Calculated properties

B5P3As2 in #160, +2% biaxial strain in the (0001) plane by DFT-LDA → calculated direct band gap 2.552 eV
HfVS4 (hafnium vanadium sulfide), freestanding sheet, +1% biaxial strain in its plane by RPBE → calculated E_g 0.00 eV
Al3PAsSb in Cm by PBE+D3(BJ) → conduction-band effective mass 0.33 mₑ
Cd-Zn compound CdZn9 in #38, -0.75% biaxial strain in the (001) plane by WC (remark: doubtful: the k-mesh, or the interpolation on it, may be too coarse) → DOS within ~0.2 eV of E_F 0.221 states/eV per atom
ZnCl2 (zinc chloride) in #166 by mBJ (remark: doubtful) → directionally averaged hole effective mass (harmonic mean) 2.078 mₑ
Cu-Al compound CuAl3 in #123 by DFT (PBE) (remark: without LO-TO splitting) → highest Γ-point phonon frequency 284 cm⁻¹
SnO2 in P3121 by DFT (PBE) → calculated direct band gap 1.833 eV [measured: SnO2 (rutile, P42/mnm): band gap 3.8 eV (powder, UV-vis-NIR diffuse reflectance)]
LuLaTe6 (lutetium lanthanum telluride) in #38, +2.4% uniaxial strain along [100] by revTPSS → DOS within ~0.2 eV of E_F 0.243 states/eV per atom
TaNbC2 (tantalum niobium carbide) in #25 by DFT-LDA (remark: doubtful: it includes the strain energy of another functional's geometry) → energy measured from that of the P-6m2 ordering with an unlike-pair fraction of 25% 0.144 meV/atom
CsLiTa2O6 (cesium lithium tantalum oxide) in #160 by DFT (PBE) → ρ 7.192 g/cc, mean nearest-neighbour distance 2.023 Å, cell length a 5.750 Å, lattice parameter c 14.46 Å, mean distance between the cesium site and the 12 closest atoms 2.905 Å
Zr-V-Ni compound Zr2V3Ni in #166 by MACE-MPA-0 (machine-learned potential) → elastic stiffness constant C44 38.27 GPa, Hill-averaged Poisson ratio 0.370, polycrystalline longitudinal sound velocity 5.037 km s⁻¹, polycrystalline shear wave velocity 2.286 km s⁻¹, Debye temperature from elastic constants 304.1 K
Cu-Co-Pt-Ni compound Cu4CoPtNi2 in #99 by PET-OMat-S (machine-learned potential) → frequency of the lowest Γ-point optical mode (negative values denote imaginary frequencies) 83.57 cm⁻¹
AlBN2 in #156, -3% uniaxial strain along [11-20] by GW (G0W0@PBE) → calculated E_g 5.31 eV
Ge5Sn7 in #25 by PET-OMAD-S (machine-learned potential) → frequency of the lowest Γ-point optical mode (negative values denote imaginary frequencies) 31.40 cm⁻¹
Ba2LaTaO6 (barium lanthanum tantalum oxide) in #123 by DFT (PBE) → formation energy per atom -2.84 eV/atom
hcp Ru in #194 by DFT (PBE) → mean atomic volume 13.8 Å³/atom [measured: volume 13.57 Å³/atom (diffraction)]
SiGe in Cm by DFT (PBE) → directionally averaged hole effective mass (harmonic mean) 0.133 mₑ
CsTiCl3 in P63/mmc, -0.5% biaxial strain in the (0001) plane by DFT (PBE) → DOS within ~0.2 eV of E_F 0.521 states/eV per atom, spin polarization near the Fermi level 87.27 %, energy relative to the unstrained structure 0.303 meV/atom, mean biaxial stress (tension positive) -0.143 GPa
rhombohedral perovskite LaGaO3, +1.5% uniaxial strain along [0001] by DFT-LDA → conduction-band effective mass 0.47 mₑ
NaLaTiO4 (sodium lanthanum titanium oxide) in #107 by DFT (PBEsol) (remark: doubtful) → directionally averaged hole effective mass (harmonic mean) 1.066 mₑ
Cu4Br3Cl in #221 by PET-MAD-S 1.6 (machine-learned potential) → mean atomic volume 18.4 Å³/atom
BiSbTe3, freestanding sheet, +1.5% biaxial strain in its plane by HSE06@PBE (remark: doubtful) → electron affinity 4.25 eV
Ag3AsO4 in #218, on the lattice of Ag3PO4 by r2SCAN meta-GGA → frequency of the lowest Γ-point optical mode (negative values denote imaginary frequencies) -37.70 cm⁻¹
WVS4 (tungsten vanadium sulfide) in #164 by PBE+D3(BJ) → formation energy per atom -0.98 eV/atom